Crystal; Space group; Theory; Result; measured
Zr2InC MAX phase; -; RPBE; "lattice parameter a 3.387 angstrom; c-axis length 15.227 angstrom"; a = 3.34, c = 14.91 Å (MAX phase)
B2 PdAl; -; HSE; lattice parameter a 3.053 angstrom; a = 3.046 Å (CsCl type (B2), high-temperature form, X-ray diffraction)
cesium silver indium chloride double perovskite; -; r²SCAN; lattice parameter a 10.511 angstrom; a = 10.47 Å (cubic double perovskite (elpasolite), 300 K, powder XRD)
cubic UN (uranium nitride); Fm-3m, No. 225; OFR2; lattice parameter a 4.834 angstrom; a = 4.89 Å
GdAgGe; P-62m; r2SCAN+D4; "lattice parameter a 7.162 angstrom; c-axis length 4.227 angstrom"; a = 7.165, c = 4.234 Å (diffraction)
orthorhombic Rb2CuCl4 (rubidium tetrachlorocuprate); Cmce, No. 64; vdW-DF3-opt2; "lattice parameter a 15.642 angstrom; unit-cell parameter b 6.993 angstrom; c-axis length 6.993 angstrom"; a = 15.534, b = 7.197, c = 7.187 Å (diffraction, on the paper's own axes)
galaxite (manganese aluminate); -; AM05; lattice parameter a 8.201 angstrom; a = 8.258 Å (galaxite, spinel, 298 K, X-ray diffraction)
monoclinic K2WO4 (potassium tungstate); C2/m, No. 12; GGA-PBEsol; "lattice parameter a 12.323 angstrom; unit-cell parameter b 6.101 angstrom; c-axis length 7.519 angstrom; β 115.96 °"; a = 12.39, b = 6.105, c = 7.56 Å (crystal structure determination, on the paper's own axes)
tetragonal TbPO4 (terbium phosphate); I4_1/amd, No. 141; HSEsol; "lattice parameter a 6.880 angstrom; c-axis length 5.995 angstrom"; a = 6.932, c = 6.061 Å (xenotime, single crystal, single-crystal X-ray diffraction)
IrSb3; Im-3; HSEsol; lattice parameter a 9.205 angstrom; a = 9.253 Å (skutterudite, 298 K)
barium-I; -; BLYP; lattice parameter a 5.102 angstrom; a = 5.04 Å (bcc, 298 K)
L12 PdAu3; Pm-3m, No. 221; revTPSS; lattice parameter a 4.026 angstrom; -
rocksalt sodium bromide; Fm-3m, No. 225; DFT-LDA; lattice parameter a 5.783 angstrom; a = 5.96 Å (rock-salt (B1), 298 K)
Cs2SnI6; Fm-3m; GGA-PBEsol; lattice parameter a 11.555 angstrom; a = 11.642 Å (cubic K2PtCl6 type, 300 K, powder XRD)
NaCl-type cerium nitride; -; r2SCAN+D4; lattice parameter a 5.063 angstrom; a = 5.02 Å (NaCl type)
rocksalt potassium iodide; -; HSE; lattice parameter a 7.151 angstrom; a = 7.07 Å (298 K)